| Compound | Symmetry | System | Method | Theoretical band gap [eV] | lab value |
|---|---|---|---|---|---|
| Zn4SSe2Te | No. 39 | - | GLLB-SC | 2.02 | - |
| Mo2S3Se | - | sheet | HSE06@PBE | 2.08 | - |
| ordered W0.5Mo0.5O3 | No. 6 | +3% biaxial strain parallel to (001), zero out-of-plane strain | GGA-PBEsol | 1.74 | - |
| TaScB4 | No. 47 | - | optB88-vdW | 0.00 | - |
| CuO | P63/mmc | at 1 GPa | SCAN | 0.00 | - |
| SnIr3Nb3GeSi2 | No. 6 | - | r²SCAN | 0.00 | - |
| Si2CGe | No. 8 | biaxially strained by -0.5% in the (001) plane | GFN1-xTB (tight binding) | 0.00 | - |
| W3ZrHf4C8 | No. 8 | biaxially strained by +1.2% in the (001) plane | GGA-PBEsol | 0.00 | - |
| ordered Ga0.5Al0.5N | No. 156 | uniaxial strain ε = -0.75% along [11-20] | GW (G0W0 from PBE) | 4.47 | - |
| LiNaO | P4/nmm | -1.6% biaxial strain in the (001) plane | GW (G0W0 from LDA) | 6.10 | - |
| GaY3N4 | No. 156 | at p = 16 GPa | GW (G0W0 from PBE) | 1.63 | - |
| Al4NiCo2Mn | No. 47 | ordered variant in Pmmm | revPBE | 0.00 | - |
| SnZrO4 | No. 65 | - | GW (G0W0 from PBE) | 3.69 | - |
| rutile GeO2 | P42/mnm | +0.5% biaxial strain in the (001) plane | GGA-PBE | 1.58 | unstrained GeO2 (rutile, P42/mnm): band gap = 4.68 eV (10 K, optical absorption) |
| MoSnS4 | No. 8 | uniaxial strain ∥ [010]: +1.6%, transverse dimensions constant | DFT-LDA | 0.00 | - |
| Pb2In3 | No. 12 | - | GGA-PBE | 0.00 | - |
| SnSrO2 | No. 99 | - | TASK | 1.65 | - |
| BiScO3 | Pm-3m | at 5 GPa | HSEsol | 1.84 | - |
| CrZr2B2 | No. 127 | NM calculation | SCAN | 0.00 | - |
| ZrW3Se8 | No. 25 | uniaxial strain ε = +1% along [001] | GFN1-xTB (tight binding) | 0.00 | - |
| MoSeTe | P-6m2 | - | GGA-PBEsol | 0.55 | - |
| fluorite TiO2 | - | - | r²SCAN | 1.54 | TiO2 (phase not stated): band gap = 3.1 eV (298 K) |
| BiTeCl | P63mc | +2% biaxial strain in the (0001) plane | PBE+D3(BJ) | 1.04 | unstrained BiTeCl (polar hexagonal layered, P63mc): band gap = 0.7 eV (optical spectroscopy) |
| B3 MgS | - | - | PBE+D3(BJ) | 3.56 | - |